SevenNet-l3i5 (machine-learned potential) run on SnSiO₃ in Cm, no. 8 finished: volume = 13.7 Å3/atom
PBE run on HfZr in P6̄m2, no. 187, biaxially strained by +1% in the (0001) plane finished: lowest Γ-point phonon frequency excluding acoustic modes (imaginary reported as negative) = 80.42 1/cm
PBEsol run on Co₃NiSi₈ in Pmmm, no. 47, biaxially strained by +3% in the (001) plane finished: lattice parameter a = 3.874 Å, lattice constant b = 5.483 Å, lattice parameter c = 7.336 Å, mass per unit volume = 4.903 g/cm³, average nearest-neighbor distance = 2.307 Å, min. Ni–1NN distance = 2.347 Å
PBEsol run on InAlSb2 in P-4m2 finished: aggregate compressional wave velocity V_P = 4.016 km s⁻¹, transverse elastic wave velocity in the polycrystal = 2.210 km s⁻¹, Debye temperature from elastic wave velocities = 231.4 K
HSEsol run on CrNiSe₂ in P3̄m1, no. 164, +1.6% [11̄00] uniaxial strain finished: net magnetic moment μ = 0.50 μ_B/atom
PBEsol run on Y₂CdSe₄ in Fd3̄m, no. 227, under 1.5 GPa finished: volume = 27.3 Å3/atom
GW (G₀W₀@PBE) run on Li2AsPS6 in Cm, +3% biaxial strain in the (100) plane, other dimensions held finished: calculated band-gap energy = 3.04 eV
HSE06@PBE run on GaAlN₂ in P3m1, no. 156, biaxially strained by -0.8% in the (0001) plane finished: calculated band-gap energy = 3.97 eV
PET-OMat-S (machine-learned potential) run on Ba₂LaSbO₆ in C2/m, no. 12, under 6 GPa finished: volume = 15.8 Å3/atom
MACE-MPA-0 (machine-learned potential) run on hexagonal La₂O₂S (remark: without LO-TO splitting) finished: highest optical phonon frequency at Γ = 374 1/cm
PW91 run on Hf₂Ta₃C₅ in R3̄m, no. 166, -0.5% [11̄00] uniaxial strain finished: average DOS within approximately ±0.2 eV of the Fermi level = 0.254 states/eV per atom
PW91 run on Ag₄MgGe in P6̄m2, no. 187 finished: volume = 18.2 Å3/atom
PBE+D3(BJ) run on NbAsBr in P3m1, no. 156 finished: volume = 21.1 Å3/atom
WC run on TiSiC2 in P63mc finished: directional harmonic mean hole mass ⟨1/m_h*⟩⁻¹ = 0.591 m₀
PBE run on Y3Co6NiC2 in P63/mmc finished: lattice parameter a = 5.069 Å, lattice parameter c = 13.83 Å
rev-vdW-DF2 run on Li₄TaBiNb₂O₁₂ in R3, no. 146, -1.5% [0001] uniaxial strain finished: calculated minimum direct band gap = 2.227 eV
r²SCAN+rVV10 run on Pb₂BiTaO₆ in Pmm2, no. 25 (remark: doubtful: it includes the strain energy of another functional's geometry) finished: enthalpy of formation = -1.90 eV per atom
r²SCAN+D3(BJ) run on In3Ga2AlSb6 in Cm finished: directional harmonic mean hole mass ⟨1/m_h*⟩⁻¹ = 0.082 m₀
r2SCAN run on EuCdZnP₂ in P3m1, no. 156 finished: calculated band-gap energy = 0.00 eV
rSCAN run on WS₂, nanosheet, uniaxial strain ε_xx = +1%, x ∥ shortest lattice vector finished: ionisation energy = 5.93 eV
PET-MAD-S 1.6 (machine-learned potential) run on PbSi₃Ge₄ in Cm, no. 8 finished: volume = 23.7 Å3/atom
Buckingham (force field) run on anatase (TiO₂), -1% [110] uniaxial strain finished: energy difference ΔE with respect to the unstrained lattice = 0.571 meV per atom, axial stress under uniaxial loading (tensile positive) = -1.606 GPa
PBE run on BaSrZrPbO₆ in Pmmm, no. 47, cell parameters taken from BaSrZrTiO₆ finished: calculated band-gap energy = 2.36 eV
PBEsol run on Rb₂KAsF₆ in Fm3̄m, no. 225, shear strain of +2.25% between the [001] and [110] directions (remark: doubtful) finished: directional harmonic mean hole mass ⟨1/m_h*⟩⁻¹ = 1.883 m₀
vdW-DF-cx run on CaSn₃O₄, nanosheet, cell parameters taken from PbSn₃O₄ (remark: doubtful) finished: ionisation energy = 5.02 eV
PBE run on TaSbO₅ in Cmcm, no. 63 finished: transverse elastic wave velocity in the polycrystal = 3.424 km s⁻¹, Debye temperature from elastic wave velocities = 472.6 K
MACE-MPA-0 (machine-learned potential) run on orthorhombic ZnGeN₂ in Pna2₁, no. 33, biaxially strained by -2% in the (001) plane finished: volume = 11.5 Å3/atom [lab value: unstrained ZnGeN2 (Pna21): volume 11.40 Å³/atom (diffraction)]
PET-OMAD-S (machine-learned potential) run on MoSSe, nanosheet, in-plane strain: +2%, biaxial finished: energy difference ΔE with respect to the unstrained lattice = 10.77 meV per atom, average in-plane stress (tensile positive) = 2.831 N/m
PBEsol run on CrTiNbN₃ in P3̄m1, no. 164, +1.2% [0001] uniaxial strain finished: volume = 9.5 Å3/atom
PET-OMat-S (machine-learned potential) run on HfSiC2 in P3m1, +0.75% shear strain between [1-100] and [0001] finished: energy difference ΔE with respect to the unstrained lattice = 0.078 meV per atom, stress in shear = 0.177 GPa
PET-OMat-S (machine-learned potential) run on PtCoB2 in I-4m2 finished: volume = 9.4 Å3/atom
PET-OMAD-S (machine-learned potential) run on TiNbN₂ in C2/m, no. 12, +0.8% [100] uniaxial strain finished: volume = 10.0 Å3/atom